{"compound": "orthorhombic cobalt diselenide(010)", "space_group": "Pnnm, #58", "system": "film 17.2 angstroms in thickness", "method": "HSE06", "computed band gap [eV]": 0.00, "observed": "bulk CoSe2 (phase not stated): band gap = 0 eV (a metal, no gap)"}
{"compound": "KAsSeO6(11-20)", "space_group": "P312, #149", "system": "film 7.3 angstroms in thickness", "method": "HSE12s", "computed band gap [eV]": 4.58}
{"compound": "WCo3", "system": "(100) film, about 8 Å thick ({0001} on the underlying hexagonal axes), with Ir for the outermost Co", "method": "HSE06", "computed band gap [eV]": 0.00}
{"compound": "AlTeBr", "space_group": "P-1", "method": "rev-vdW-DF2", "computed band gap [eV]": 1.91}
{"compound": "ScGeBiTe4", "space_group": "R3m, #160", "method": "r2SCAN+rVV10", "computed band gap [eV]": 0.83}
{"compound": "Hg2CdSe2Te(110)", "space_group": "Cmc2_1, #36", "system": "film 6.6 angstroms in thickness", "method": "r2SCAN", "computed band gap [eV]": 1.55}
{"compound": "CrRh3", "space_group": "P63/mmc", "method": "mBEEF", "computed band gap [eV]": 0.00}
{"compound": "β-uranium disilicide(11-20)", "system": "film 8.0 angstroms in thickness", "method": "r2SCAN", "computed band gap [eV]": 0.00}
{"compound": "inverse Heusler GaCoMn2(110)", "system": "film 6.0 angstroms in thickness", "method": "HISS", "computed band gap [eV]": 0.00, "observed": "bulk GaCoMn2 (F-43m): band gap = 0 eV (metallic, no gap)"}
{"compound": "AuScBaS3(010)", "space_group": "P2_1/m, #11", "system": "film 7.8 angstroms in thickness", "method": "PBEsol", "computed band gap [eV]": 1.94}
{"compound": "Cu2PdTi2", "space_group": "P4/nmm, #129", "method": "PBEsol", "computed band gap [eV]": 0.00}
{"compound": "WSTe", "space_group": "P6_3mc, #186", "system": "freestanding sheet, 2L", "method": "optB88-vdW", "computed band gap [eV]": 0.00}
{"compound": "ZrLaSi", "space_group": "P4/nmm, #129", "method": "WC", "computed band gap [eV]": 0.00}
{"compound": "Sc2MnNiO6", "space_group": "P21/c", "system": "(010) surface, 5.3 Å film", "method": "HISS", "remark": "not the ground state", "computed band gap [eV]": 3.53}
{"compound": "Al3AgCo2(110)", "space_group": "P4/mmm, #123", "system": "film 4.0 angstroms in thickness", "method": "HSE06", "computed band gap [eV]": 0.00}
{"compound": "anatase-type TaNO(110)", "system": "film 9.7 angstroms in thickness", "method": "PBEsol", "computed band gap [eV]": 2.02, "observed": "TaNO (phase not stated): band gap = 2.4 eV (n-type)"}
{"compound": "NiAgAl3", "space_group": "R3m", "method": "r2SCAN", "computed band gap [eV]": 0.00}
{"compound": "Zn2CdMgO4(100)", "space_group": "I-4m2, #119", "system": "film 4.4 angstroms in thickness", "method": "HSEsol", "computed band gap [eV]": 2.05}
{"compound": "MgAg2Cu", "space_group": "I4/mmm", "method": "HSE03", "computed band gap [eV]": 0.00}
{"compound": "PdSrSb(100)", "space_group": "I4_1md, #109", "system": "film 6.7 angstroms in thickness", "method": "PBEsol", "computed band gap [eV]": 0.00}
{"compound": "Sn2Au3Sb", "system": "(110)-cut slab, thickness t ≈ 13 Å (ordered-cell indices), In substitution at the outermost Sn sites", "method": "HSE06", "computed band gap [eV]": 0.00}
{"compound": "AlNdH6(11-20)", "space_group": "R-3m, #166", "system": "film 6.3 angstroms in thickness", "method": "PBEsol+SOC", "computed band gap [eV]": 0.25}
{"compound": "Ga3Al2N3P2", "space_group": "R3m", "method": "EV93", "computed band gap [eV]": 0.00}
{"compound": "AuHg2InS4", "space_group": "Pmn21", "method": "AK13", "computed band gap [eV]": 1.61}
{"compound": "Ge4SeS3", "space_group": "Cm", "method": "HSE06", "computed band gap [eV]": 0.95}
{"compound": "Pt3Co", "system": "(111)-cut slab, approximately 11 Å thick, with Fe on the outermost Co sites", "method": "HSE06", "computed band gap [eV]": 0.00}
{"compound": "Pb3S2Br2", "system": "(001) film, about 8 Å thick (on the ordered crystal's own axes), with I for the outermost Br", "method": "optB86b-vdW", "computed band gap [eV]": 1.72}
{"compound": "AuRh2La2(110)", "space_group": "Cmmm, #65", "system": "film 11.4 angstroms in thickness", "method": "HISS", "computed band gap [eV]": 0.00}
{"compound": "PdBaCl4", "space_group": "Pbcn, #60", "method": "HISS", "computed band gap [eV]": 4.02}
{"compound": "RhSbS(001)", "space_group": "P2_13, #198", "system": "film 12.0 angstroms in thickness", "method": "sX-LDA", "computed band gap [eV]": 0.58}
{"compound": "CdHg2S3", "space_group": "Cmc21", "system": "(100) surface, 12.4 Å film", "method": "HISS+SOC", "computed band gap [eV]": 2.38}
{"compound": "Ba2CdAsBi(100)", "space_group": "Cmc2_1, #36", "system": "film 4.7 angstroms in thickness", "method": "PBEsol+D3(BJ)", "computed band gap [eV]": 0.90}